Within DFT-PBEsol, CdZn₆Se₇ (R3m, rhombohedral) is found to have a conduction-band effective mass of 0.08 m0.
Ta₃Cr (P4/mmm, tetragonal) (+1% biaxial strain in the (100) plane) was studied in DFT-r2SCAN, where its c equals 6.665 Å, its ρ equals 14.94 g/cc, its nearest-neighbor distance averaged over all atoms equals 2.738 Å, its smallest first-neighbour distance of chromium equals 2.692 Å, its distance from Cr to its farthest first-shell neighbor equals 2.692 Å and its relative change in the (100) interplanar spacing equals -1.271 %.
LaFClI (R3m, rhombohedral) (+1.5% biaxial strain in the (0001) plane) was studied in HSE06+D3, where its calculated energy band gap equals 4.3 eV.
Within DFT-PBEsol, TiSn₂O₆ (P3̄1m, trigonal) is found to have a calculated energy band gap of 2.3 eV.
Rb2Li2SeTe (P4mm) was studied in MS-PBEl, where its volume equals 31 Å^3/atom.
Na2BiInTe4 (P2/m) was studied in DFT-HSE06, where its calculated lowest direct bandgap equals 0.977 eV.
Sn₃SSe₅ (R3, rhombohedral) (+3.6% shear strain between [1-100] and [11-20]) was studied in evGW0@r2SCAN, where its calculated lowest direct bandgap equals 1.562 eV. Measurements on unstrained Sn3SSe5 (alloy, P-3m1) find an optical gap of 1.41 eV (300 K, piezoreflectance).
Within AM05, Ti3C2Ge (P63/mmc) (-0.8% biaxial strain in the (0001) plane) is found to have an average DOS within approximately ±0.4 eV of the Fermi level of 0.316 states/eV per atom.
Within DFT (LDA), ordered Mg₀.₂Cd₀.₈S (I4̄m2, tetragonal) is found to have a volume of 24 Å^3/atom.
Within DFT-r2SCAN, Ruddlesden-Popper Sr₃Fe₂O₆ (I4/mmm, tetragonal) (+1.5% shear strain between [001] and [110]) (remark: not the ground state) is found to have an average DOS within approximately ±0.4 eV of the Fermi level of 0.165 states/eV per atom, a spin polarisation near the Fermi level of -50.40 %, a maximum site-projected spin moment of 3.730 Bohr magnetons, an energy relative to the unstrained structure of 0.566 meV atom⁻¹ and a shear stress of 0.873 GPa.
Li₂ThBr₂I₄ (C2/m, monoclinic) was studied in DFT-HSE06, where its calculated lowest direct bandgap equals 4.025 eV.
BaSrAsSbO₆ (Cm, monoclinic) was studied in DFT-r2SCAN, where its formation energy equals -2.1 eV per atom.
CsKFeGeTe₄ (I222, orthorhombic) was studied in PET-OMat-S (machine-learned potential), where its formation energy equals -0.4 eV per atom.
Y₃Sc₂AlN₆ (Cmmm, orthorhombic) was studied in PET-OMAD-S (machine-learned potential) (remark: without LO-TO splitting), where its highest optical phonon frequency at Γ equals 598 cm^-1.
PtCu2Al (P4/mmm) was studied in MACE-MPA-0 (machine-learned potential), where its formation energy equals -0.5 eV per atom.
Within DFT-r2SCAN, AlSiCN (P3m1) is found to have a low-frequency dielectric constant of 9.
Within DFT-r2SCAN, AlB₄N₅ (Imm2, orthorhombic) (+2% biaxial strain in the (001) plane) (remark: without LO-TO splitting) is found to have a highest optical phonon frequency at Γ of 1140 cm^-1.
Na2Mg2SbBi (P4mm) was studied in DFT-r2SCAN, where its volume equals 28 Å^3/atom.
Within r2SCAN+SOC, Ti₆SnSb₂ (P6̄2m, hexagonal) is found to have a formation energy of -0.4 eV per atom.
Within DFT-r2SCAN, calcium metaniobate (C2/m, monoclinic) (-1% biaxial strain in the (001) plane) is found to have a calculated lowest direct bandgap of 4.236 eV.
Y₂In₂GaN₅ (R3̄m, rhombohedral) (-2.25% biaxial strain in the (10-10) plane, other dimensions held) was studied in CHGNet 0.3.0 (machine-learned potential), where its energy relative to the unstrained structure equals 12.97 meV atom⁻¹ and its average in-plane stress (σxx + σyy)/2 (tensile > 0) equals -7.590 GPa.
Within HSE06+BSE, YLuTa2O8 (C2) (remark: doubtful) is found to have a ground-state direct-exciton binding energy of 0.851 eV, an energy of the lowest optically active exciton of 5.456 eV and a refractive index at 589 nm including excitonic effects of 2.172.
NbRe₃ (P4₂/mmc, tetragonal) was studied in DFT-PBEsol, where its average DOS within approximately ±0.2 eV of the Fermi level equals 0.855 states/eV per atom.
Within DFT (LDA), Co₂PbGe₂ (P3̄m1, trigonal) is found to have a formation energy of 0.1 eV per atom.
Within HSEsol, ordered Sn₀.₆Ge₀.₂Si₀.₂ (R3m, rhombohedral) is found to have a volume of 29 Å^3/atom.
ordered Y₃Al₀.₅Ga₀.₅Se₂ (C2/m, monoclinic) was studied in DFT (LDA), where its volume equals 23 Å^3/atom.
Within WC, Si7Ge9 (P3m1) (+1.6% uniaxial strain along [0001]) is found to have a volume of 22 Å^3/atom.
Within optB88-vdW, Heusler TiCu₂Al is found to have a lowest zone-center optical phonon frequency (negative if imaginary) of 150.5 cm^-1.
Within r2SCAN+SOC, AgIn₃Sb₂Te₂ (P4̄m2, tetragonal) is found to have a calculated energy band gap of 0.0 eV.
Within DFT-HSE06, Rh3Ru (Pm-3m) is found to have an average DOS within approximately ±0.2 eV of the Fermi level of 0.875 states/eV per atom and a ⟨vF⟩ of 6.470 10⁵ m/s.
Within DFT-r2SCAN, Ac3O4Br (P4/mmm) is found to have a lattice constant a of 4.235 Å, a c of 9.870 Å, a ρ of 7.739 g/cc and a nearest-neighbor distance averaged over all atoms of 2.586 Å.
Within DFT-HSE06, Au₃Ge (Pm3̄m, cubic) (remark: doubtful: it includes the strain energy of another functional's geometry) is found to have a formation energy of 0.1 eV per atom.